- ordered Sc0.5In0.5N in Cmmm, no. 65: LDA (VWN) computed smallest direct gap 1.168 eV
- monoclinic copper germanium sulfide, (001)-plane biaxial strain: +2%: AM05 computed smallest direct gap 0.162 eV [experimental value: unstrained Cu2GeS3 (Cc): band gap 1.65 eV (powder, 295 K, quantum-efficiency edge)]
- cuprite (cuprous oxide), (001)-plane biaxial strain: +1.5%: HSE06+D3(BJ) computed smallest direct gap 1.967 eV [experimental value: unstrained Cu2O (cuprite, Pn-3m): band gap 2.0 eV]
- In4YAl3N8 in Cm, no. 8: HSE06@PBE computed smallest direct gap 1.855 eV
- ordered Sn0.25Si0.75O2 in C2/m, no. 12, (010)-plane biaxial strain: -1%: HSE06@PBE computed smallest direct gap 5.601 eV
- cubic perovskite cesium lead iodide, pressurized to 3 GPa: HSE06@PBE computed smallest direct gap 1.255 eV
- zinc-blende cadmium sulfide, uniaxially strained by -3% along [001]: GW (G0W0@PBE) computed smallest direct gap 1.856 eV [experimental value: unstrained CdS (sphalerite, F-43m): band gap 2.4 eV]
- NaMgBi in P4/nmm, no. 129: r²SCAN computed smallest direct gap 0.751 eV
- Sc2AlGa3N6 in P2/m, no. 10, fixed Sc2AlIn3N6 cell: LDA (remark: doubtful: a control may not isolate what it is meant to, or may not be quite as described) computed smallest direct gap 0.785 eV
- YSc4InN6 in Cm: PBEsol computed smallest direct gap 0.967 eV
- magnesium niobate (MgNb2O6) in Cmmm, no. 65: PBEsol computed smallest direct gap 2.304 eV [experimental value: MgNb2O6 (Pbcn): optical gap 4.2 eV (single crystal, 15 K, optical absorption edge)]
- BaAl2ZrO6 in R32, no. 155: HSE06@PBE computed smallest direct gap 5.053 eV
- Sb2SeTe2, sheet: r²SCAN computed smallest direct gap 0.974 eV
- ordered Sn0.75Ge0.25S2 in P2/m, no. 10: HSE06 computed smallest direct gap 1.817 eV
- LaBiAl2O6 in R32, no. 155, (0001)-plane biaxial strain: -1%: HSE06@PBE computed smallest direct gap 4.169 eV
- MgCd2ZnTe4 in Pm, no. 6, pressurized to 1.5 GPa: PBE0@PBE computed smallest direct gap 2.576 eV